First-principles data

PET-OMat-S (machine-learned potential) gives Ta4NiPd5 [Cmmm] a wavenumber of the lowest-lying optical phonon at the Brillouin zone centre (negative if imaginary) of 72.82 cm⁻¹. PBEsol gives CaSnN2 [P4/nmm] (remark: doubtful) an average high-frequency dielectric constant of 7.041 and a mean long-wavelength refractive index of 2.654. HSE06 gives Cu3Sn [I4/mmm] (at the lattice parameters of Cu3Ge) a theoretical electronic band gap of 0.00 eV. As measured, unstrained Cu3Sn (phase not stated) has a band gap of 0 eV (a metal, no gap). PBEsol predicts that KCaSb [P4/nmm] has a compression modulus of 20 GPa. TM gives Cs2Al2N2S [C2/m] an effective mass of electrons of 0.54 mₑ. HSE06 predicts that Ir7Cd [Fm-3m] (at the lattice parameters of Ir7In) has a theoretical electronic band gap of 0.00 eV. GW (G0W0@PBE) predicts that ordered Mg0.5Zn0.5Se [R3m] (-3.6% isotropic strain within the (0001) plane) has a theoretical electronic band gap of 2.96 eV. r2SCAN+D3(BJ) predicts that BiSBr [P21/m] has a volume per atom of 30.4 Å³/atom. As measured, BiSBr (Pnma) has a volume of 26.00 Å³/atom (diffraction).